Calculated properties

crystal; symmetry; case; functional; remark; theoretical smallest direct gap [eV]; observed
Al₂PAs; P4̄m2, tetragonal; +2% uniaxial strain along [110], other dimensions held; PBEsol; -; 1.297; -
Hf₂PbSrO₆; P4/mmm, tetragonal; on the lattice of SrPbTi2O6; PBEsol; -; 3.679; -
HfGeSi₄N₈; I4̄, tetragonal; +1% uniaxial strain along [001]; PBE; -; 2.607; -
Hg₂SSe; P4̄m2, tetragonal; on the lattice of Cd2SSe; HSE06; -; 0.162; -
BiKF₄; Cmmm, orthorhombic; -; RPBE; -; 3.622; -
BeO; F4̄3m, cubic; -0.8% biaxial strain in the (111) plane; PBE0@PBE; -; 10.06; unstrained BeO (P63mc): band gap 10.6 eV
Ba2OS; R-3m; +2% biaxial strain in the (0001) plane; PBEsol; -; 2.070; -
AlGa₂LuO₆; R3, rhombohedral; -; LDA; -; 3.270; -
SnTiSr₂O₆; Amm2, orthorhombic; -; HSEsol; -; 4.490; -
MoS₂; -; two-dimensional structure, +4% biaxial strain in its plane; PBE; -; 1.302; -
rosiaite (PbSb₂O₆); -; at 1.5 GPa; PBEsol; -; 2.326; -
Tl₃AsSe₃; R3m, rhombohedral; +2.25% shear strain between [1-100] and [11-20]; PBE0@PBE; -; 1.607; unstrained Tl3AsSe3 (R3m): band gap 1.3 eV
Ba2SnTiO6; P4mm; -; PBE; -; 2.712; -
SnC; P3m1, trigonal; -; TASK; -; 1.177; -
BiAsO4; P21/c; -; r2SCAN; -; 4.054; -
YLaO₃; P3m1, trigonal; at 10 GPa; HSE06@PBE; -; 6.193; -
MoW₂S₆; -; two-dimensional structure, +4.8% uniaxial strain along a shortest lattice vector, other dimensions held; HSE03; -; 1.917; -
SiO₂; C2, monoclinic; -1% biaxial strain in the (001) plane; LDA; -; 6.653; unstrained SiO2 (P42/mnm): optical gap 8.75 eV (single crystal, 290 K, optical absorption threshold)
AlGa₃P₄; P4̄m2, tetragonal; -; PBEsol+D3; -; 1.516; -
SiGe; R3̄m, rhombohedral; +1.5% biaxial strain in the (0001) plane, other dimensions held; HSE06; -; 0.992; -
t-ZrO₂; -; +1.6% uniaxial strain along [100], other dimensions held; rSCAN; -; 4.621; ZrO2 (tetragonal, P42/nmc): smallest direct gap 5.87 eV (film, nanostructure, 5 nm layers in Al2O3 nanolaminate, Al2O3 absorption subtracted, optical transmission and reflection)
ZrHf₃O₈; P4̄m2, tetragonal; +1.6% biaxial strain in the (100) plane; PBE0@PBE; -; 7.046; -
HgTe; P3221; -1% biaxial strain in the (0001) plane; PBE; -; 0.753; unstrained HgTe (zincblende, F-43m): band gap 0.0 eV (298 K, zero-gap, direct)
CdCs₂Se₂O₆; R3̄m, rhombohedral; -1.5% biaxial strain in the (10-10) plane; HSE06@PBE; -; 5.737; -
w-BN; P63mc; -; LDA; -; 8.111; BN (hexagonal (h-BN), P63/mmc): smallest direct gap 6.45 eV (film, doped, 300 K, photocurrent excitation spectroscopy)
anatase (TiO₂); -; -; PBE; -; 2.471; smallest direct gap 3.98 eV (anatase, experiment quoted from earlier work)
AlN; -; +1.5% biaxial strain in the (0001) plane, other dimensions held; PBE+D3(BJ); -; 4.165; unstrained AlN (wurtzite, P63mc): band gap 6.2 eV (300 K, direct)
Bi₂CdSb₂Te₇; P3m1, trigonal; -; LDA; doubtful: the gap is so narrow that the bands may be crossed or inverted; 0.125; -
MoWO₆; Pm, monoclinic; -; LDA+U; -; 2.228; -
wurtzite AlP; P63mc; at 1 GPa; GW (G0W0@PBE); -; 3.347; AlP (F-43m) at ambient pressure: smallest direct gap 3.62 eV
cubic ZrCaO₃; -; -; PBE; -; 3.651; -
PdAg₂H₄; I4/mmm, tetragonal; on the lattice of K2PdH4; PBE; -; 0.572; -